DFT results

| compound | space group | system | measured | theory | remark | volume [Å³/atom] |
|---|---|---|---|---|---|---|
| HfZrGe2O8 | Pmmm | +2% biaxial strain in the (001) plane | - | PET-OMAD-S+D3(BJ) (machine-learned potential) | - | 11.4 |
| O6PbSrTiZr | P4mm, #99 | +1.5% uniaxial strain parallel to [001] | - | DFT-PBEsol | - | 13.3 |
| ZrGeTe4 | Cmc21 | - | volume = 29.04 Å³/atom (150 K, diffraction) | DFT-PBE | - | 32.1 |
| FeNbTe4 | P2/m, #10 | P = 3 GPa | - | rev-vdW-DF2 | - | 23.5 |
| Co2Zr | Fd-3m, #227 | (001) in-plane biaxial strain of +1% | unstrained Co2Zr (Fd-3m): volume = 13.89 Å³/atom (diffraction) | DFT-PBEsol | - | 13.3 |
| Bi | Pmma, #51 | starting from the P2/m structure | Bi (R-3m): volume = 35.07 Å³/atom (78 K, diffraction) | PET-MAD-S 1.6 (machine-learned potential) | doubtful | 34.5 |
| GePd2Pt2Si3 | Pm, #6 | - | - | PET-MAD-S 1.6 (machine-learned potential) | - | 15.3 |
| BPO4 | P21 | at 15 GPa | BPO4 (P3121) at ambient pressure: volume = 9.48 Å³/atom (diffraction) | DFT-PBE | - | 9.3 |
| 1T-TaSe2 | P-3m1 | -3% biaxial strain in the (0001) plane | unstrained TaSe2 (P63/mmc): volume = 21.75 Å³/atom (diffraction) | r2SCAN+rVV10 | - | 21.3 |
| C2N3Nb4Zr | R3m, #160 | (0001) in-plane biaxial strain of -1.6% | - | PET-MAD-S 1.6 (machine-learned potential) | - | 11.3 |
| Hf3TiN4 | P21/m | +2.4% biaxial strain in the (100) plane | - | DFT (r2SCAN) | - | 11.4 |
| Cd7S5Se2 | R3m, #160 | +1% uniaxial strain parallel to [1-100] | - | PET-MAD-S 1.6+D3(BJ) (machine-learned potential) | - | 25.9 |
| C2GeMo | P63mc, #186 | P = 6 GPa | - | PET-OMat-S (machine-learned potential) | - | 12.3 |
| InSb-IV | Cmcm, #63 | +1.6% uniaxial strain parallel to [001] | unstrained InSb (F-43m): volume = 33.98 Å³/atom (diffraction) | DFT-PBEsol | - | 27.3 |
| AuNi3Ag2Sn2 | Pmm2 | - | - | DFT-PBE | - | 16.0 |
| Ge3Se4Sn | C2/m, #12 | (001) in-plane biaxial strain of +1% | - | WC | - | 23.7 |
| Lu2YAlO6 | I4/m | - | - | MACE-MPA-0 (machine-learned potential) | - | 12.1 |
| AlIn7N8 | Cm, #8 | - | - | GFN1-xTB (tight binding) | - | 16.7 |
| GaIn2P3 | I-4m2, #119 | - | - | PET-MAD-S 1.6 (machine-learned potential) | - | 23.8 |
| zincblende GeSi | - | - | - | DFT (r2SCAN) | - | 21.3 |
| HfNbO6Sr2 | I4/m, #87 | - | - | DFT-PBEsol | - | 13.2 |
| BiNbO4 | I-4m2, #119 | - | BiNbO4 (P-1): volume = 13.55 Å³/atom (diffraction) | DFT (r2SCAN) | - | 16.0 |
| cubic perovskite BaMoO3 | Pm-3m | at 10 GPa | - | PET-MAD-S 1.6 (machine-learned potential) | - | 12.5 |
| SSeSn | P3m1, #156 | (0001) in-plane biaxial strain of -0.8% | - | PBE+D3(BJ) | - | 23.8 |
| Al2O5Sn | Pnma, #62 | - | - | rigid-ion Morse (force field) | - | 11.4 |
| Cu5MgS3Se3 | P3m1, #156 | - | - | DFT-PBEsol | - | 19.2 |
| B2 NiGa | Pm-3m | - | volume = 12.09 Å³/atom (diffraction) | DFT (r2SCAN) | - | 11.9 |
| C15 ZrZn2 | Fd-3m | at 6 GPa | ZrZn2 (Fd-3m) at ambient pressure: volume = 16.86 Å³/atom (diffraction) | DFT (LDA) | - | 14.8 |
| Heusler CrFe2Si | - | - | - | SevenNet-0 (machine-learned potential) | - | 10.8 |
| SSe8TeZn10 | Cm, #8 | - | - | PET-MAD-S 1.6 (machine-learned potential) | - | 22.9 |
| AgCoO2 | R-3m, #166 | +1.5% uniaxial strain parallel to [0001] | - | DFT-PBE | - | 11.4 |
| GaIn3N4 | Pc, #7 | - | - | GFN1-xTB (tight binding) | - | 16.1 |